| Crystal | Symmetry | System | Method | Average volume per atom [Å3/atom] | measured |
|---|---|---|---|---|---|
| MgBe2H6 | #14 | - | r2SCAN meta-GGA | 9 | - |
| CaLu6SnO12 | R3 | - | HSE06 hybrid DFT | 14 | - |
| Fe3GeTe2 | #194 | - | r2SCAN+rVV10 | 19 | - |
| Mg2VO3 | P-3m1 | - | r2SCAN+U | 10 | - |
| Cu3Zn2O5 | #16 | - | r2SCAN meta-GGA | 11 | - |
| MnHfTi4N5 | #129 | - | DFT (PBEsol) | 10 | - |
| TaCo4Ge4 | #4 | - | r2SCAN meta-GGA | 14 | - |
| Sn2RuSe6 | #139 | - | r2SCAN+rVV10 | 23 | - |
| rock-salt AgBr | Fm-3m | - | r2SCAN+rVV10 | 24 | volume = 24.04 Å³/atom (diffraction) |
| Sn5Ge4 | #166 | - | r2SCAN meta-GGA | 29 | - |
| Ba2HgAs2 | #36 | - | r2SCAN+rVV10 | 32 | - |
| W5Si2 | #127 | - | r2SCAN meta-GGA | 15 | - |
| BiInO4 | #13 | - | r2SCAN meta-GGA | 13 | - |
| AlTiNS2 | #164 | - | r2SCAN+rVV10 | 15 | - |
| MgSe | Fddd | no spin | r2SCAN meta-GGA | 32 | - |
| Y2CoTi2N5 | #12 | - | r2SCAN meta-GGA | 12 | - |
| ScZn2Ge2 | #164 | without spin polarization | r2SCAN meta-GGA | 19 | - |
| Os2TaAl | P4/mmm | - | r2SCAN meta-GGA | 15 | - |
| SrLa2ZnO5 | #33 | - | r2SCAN meta-GGA | 15 | - |
| TaNF2 | Pbca | - | r2SCAN+rVV10 | 12 | - |
| Ag2RhF6 | #136 | - | r2SCAN meta-GGA | 15 | - |
| BiS2 | #14 | - | r2SCAN+rVV10 | 24 | - |
| Zr3Se5 | #12 | - | r2SCAN+rVV10 | 24 | - |
| Li3Be2(PO4)F4 | #82 | - | r2SCAN meta-GGA | 10 | - |
| BiCrO3 | #161 | - | r2SCAN+rVV10 | 12 | BiCrO3 (C2/c): volume = 11.77 Å³/atom (80 K, diffraction) |
| Mn2GeTaSe6 | #2 | - | r2SCAN+rVV10 | 23 | - |
| SrI2-type CaCl2 | - | - | r2SCAN meta-GGA | 25 | CaCl2 (Pnnm): volume = 28.09 Å³/atom (diffraction) |
| FeRhAl2 | #164 | - | r2SCAN meta-GGA | 14 | - |
| Zr8NbPb3C6 | P63/mcm | - | r2SCAN meta-GGA | 17 | - |
| In4WO5 | #14 | - | r2SCAN meta-GGA | 17 | - |
| In2AsN | #4 | - | r2SCAN+rVV10 | 22 | - |
| Zr5O2N4I4 | P-3m1 | - | r2SCAN+rVV10 | 19 | - |